PBEsol run on Ni4Mn3Al (space group Im-3m) finished: computed energy gap = 0.00 eV
r2SCAN run on hexagonal diamond elemental silicon finished: computed energy gap = 0.61 eV; vs observed: band gap 1.2 eV (4-layer polytype, optical transmission)
RPBE run on Ti8C5 (space group R-3m), -0.75% uniaxial strain along [0001] finished: computed energy gap = 0.00 eV
GW (G0W0 from PBE) run on AlN (aluminium nitride) finished: computed energy gap = 5.62 eV; vs observed: band gap 6.0 eV (hexagonal)
GW (G0W0 from PBEsol) run on HfZr3O8 (space group P-4m2), +6.75% shear strain between [001] and [110] finished: computed energy gap = 5.78 eV
HSE06 run on In4HfGeSi2O14 (space group Cm) finished: computed energy gap = 4.23 eV
HSE06@PBE run on NaGaSi2O6 clinopyroxene, +2.25% uniaxial strain along [100] finished: computed energy gap = 5.82 eV
PBE run on ZnCdIn4Se8 (space group C2) finished: computed energy gap = 0.86 eV
HSE06 run on AlBNAs (space group P-6m2), at 4.5 GPa finished: computed energy gap = 0.00 eV
HSE06@PBE run on OsSbS (space group P21/c), +1.5% uniaxial strain along [100] finished: computed energy gap = 1.83 eV; vs observed: unstrained OsSbS (P21/c): band gap 1.2 eV (powder, 300 K, handbook value)
PBEsol run on S (elemental sulfur) (space group P3221), at 4.5 GPa (remark: doubtful) finished: computed energy gap = 0.83 eV; vs observed: S (Fddd) at ambient pressure: band gap 2.5 eV
PBEsol run on CdSnS2 (space group P3m1), on the lattice of CdZnS2 (remark: doubtful: the gap is so narrow that the bands may be crossed or inverted) finished: computed energy gap = 0.06 eV
rev-vdW-DF2 run on Mg3CdO4 (space group Pm-3m), +2% biaxial strain in the (110) plane, other dimensions held finished: computed energy gap = 1.02 eV
HSE06@PBE run on GeSi4C7 (space group P-6), +2.25% shear strain between [11-20] and [1-100] finished: computed energy gap = 0.77 eV
WC run on BaSrTi2O6 (BST 50/50) (space group Fm-3m) finished: computed energy gap = 1.74 eV; vs observed: Ba0.5Sr0.5TiO3 (alloy, Pm-3m): optical gap 3.05 eV (film, spin-coated at 5500 rpm on Si, annealed at 850 C, Tauc plot from reflectance)
PBE+D3(BJ) run on NaMgBO3 (space group C2/c), +1% uniaxial strain along [100] finished: computed energy gap = 3.60 eV
r2SCAN run on Cu2GeO4 (space group I-42m) finished: computed energy gap = 0.00 eV
B3PW91 run on AlAs (aluminium arsenide), at 1 GPa finished: computed energy gap = 2.68 eV; vs observed: AlAs (F-43m) at ambient pressure: band gap 2.16 eV (298 K)
r2SCAN run on ScSbSe2Te, nanosheet finished: computed energy gap = 0.84 eV
PBEsol0 run on MgHgO2 (space group P3m1) finished: computed energy gap = 1.49 eV
r2SCAN run on Cd2SbCl (space group R3m) finished: computed energy gap = 0.00 eV
HSE06 run on cubic perovskite strontium titanium trioxide, -1.5% biaxial strain in the (111) plane finished: computed energy gap = 3.32 eV; vs observed: unstrained SrTiO3 (cubic perovskite, Pm-3m): band gap 3.2 eV
HSE06 run on KCuO (space group C2/c), at 2.5 GPa finished: computed energy gap = 3.05 eV
PBE0@PBE run on LaLuSi2O7 (space group C2) finished: computed energy gap = 7.45 eV